First-principles data

compound	space group	system	experiment	method	remark	ρ(300 K) [uOhm cm]
D022 titanium trialuminide	I4/mmm, tetragonal	uniaxial strain ∥ [110]: +2%	TiAl3 (I4/mmm): resistivity 20 μΩ cm (film, approximate value)	r2SCAN	-	10.8
tetragonal TiNbCN	I41md, tetragonal	-	-	r2SCAN	-	24.0
tetragonal Ta-Nb compound TaNb	P4/nmm, tetragonal	with the lattice vectors of TaMo	unstrained Nb0.5Ta0.5 (alloy, Im-3m): resistivity 16.66 μΩ cm (300 K, drawn wire)	PBEsol	-	13.4
NiAs-type PtSn	P63/mmc, hexagonal	-2.4% isotropic strain within the (0001) plane	-	PBEsol	-	8.1
C15 HfZn2	Fd-3m	+1.6% biaxial strain in the (001) plane	-	PBEsol	-	71.2
hexagonal Nb-Mo-Co compound NbMoCo6	P-6m2, hexagonal	-	-	PBEsol	-	14.5
kotulskite (palladium monotelluride)	-	-3.6% strain along [0001], no Poisson relaxation	unstrained PdTe (NiAs-type hexagonal, P63/mmc): resistivity 61.7 μΩ cm (single crystal, 300 K, four-probe resistivity)	PBEsol	-	18.8
B2 MgAg	-	-	resistivity 4.873 μΩ cm	r2SCAN	-	3.8
trigonal Pt-Al compound Pt2Al3	P-3m1, trigonal	+3% (0001) biaxial strain, out-of-plane dimension fixed	-	PBEsol	-	7.7
D022 tantalum trialuminide	-	-3.6% (110) biaxial strain, out-of-plane dimension fixed	unstrained TaAl3 (I4/mmm): resistivity 141.9 μΩ cm	PBEsol	doubtful	19.2
hexagonal TaW2N3 (tantalum tungsten nitride)	P-62m, hexagonal	-	-	r2SCAN	-	25.4
gamma titanium monoaluminide	-	+1.5% isotropic strain within the (001) plane	unstrained TiAl (phase not stated): resistivity 48.5 μΩ cm (fused sample)	r2SCAN	-	18.0
fluorite-type AuIn2	-	-	resistivity 6.3 μΩ cm (273 K)	r2SCAN	-	7.8
Cu3Au-type ZrIr3	-	+3% isotropic strain within the (001) plane	-	r2SCAN	-	12.8
Ag	Fm-3m	+3% shear strain between [110] and [001]	unstrained Ag (Fm-3m): resistivity 1.59 μΩ cm (bulk)	r2SCAN	-	1.8
face-centered cubic platinum	-	-	resistivity 9.81 μΩ cm (bulk)	PBEsol	-	8.3
rock-salt YS	Fm-3m	+2% uniaxial strain along [110], other dimensions held	-	PBEsol	-	22.1
rock-salt ZrC	Fm-3m	-	resistivity 63 μΩ cm (cubic)	r2SCAN	-	18.1
B2 ScCu	Pm-3m, cubic	-	-	r2SCAN	-	22.1
tetragonal Ti-Cd compound TiCd	P4/nmm, tetragonal	+2% isotropic strain within the (001) plane	-	PBEsol	-	28.5
body-centered cubic elemental potassium	-	pressure: 1 GPa	K (Im-3m) at ambient pressure: resistivity 6.15 μΩ cm (273 K)	r2SCAN	-	2.0
B2 cobalt monoaluminide	-	+2% strain along [001], no Poisson relaxation	unstrained CoAl (Pm-3m): resistivity 14 μΩ cm (295 K)	PBEsol	-	4.4
trigonal Li2F (lithium fluoride)	P-3m1, trigonal	-	-	PBEsol	-	9.0
Ta2VCN2	P3m1	on the lattice of Ta2NbCN2	-	PBEsol	-	31.0